DFT results

SevenNet-0 (machine-learned potential) predicts that orthorhombic AlHf2LiO6 in Pmm2, No. 25 has a formation energy per atom of -2.93 eV atom⁻¹.

r²SCAN gives rhombohedral ordered Hf0.5Ti0.5NbSi2 in R3m, No. 160 a formation energy per atom of -0.38 eV atom⁻¹.

LAK predicts that hexagonal CdMg10Pb in P-62m, No. 189 (remark: doubtful: it includes the strain energy of another functional's geometry) has a formation energy per atom of 0.01 eV atom⁻¹.

LAK gives orthorhombic Ti3W3Zn4 in Amm2, No. 38 (remark: doubtful: it includes the strain energy of another functional's geometry) a formation energy per atom of 0.19 eV atom⁻¹.

r2SCAN+D4 gives rhombohedral silver indium telluride in R-3m, No. 166 a formation energy per atom of -0.27 eV atom⁻¹. Experiment gives AgInTe2 (I-42d) a formation enthalpy of -115 kJ/mol, or -0.298 eV per atom (at 298 K, by electromotive force measurements).

MACE-MPA-0 (machine-learned potential) predicts that ScNO4 in I41/amd has a formation energy per atom of -1.44 eV atom⁻¹.

PBEsol predicts that T′-lanthanum cuprate in I4/mmm, No. 139 has a formation energy per atom of -2.70 eV atom⁻¹.

LAK gives trigonal NbSe3TeW in P3m1, No. 156 (remark: doubtful: it includes the strain energy of another functional's geometry) a formation energy per atom of -0.54 eV atom⁻¹.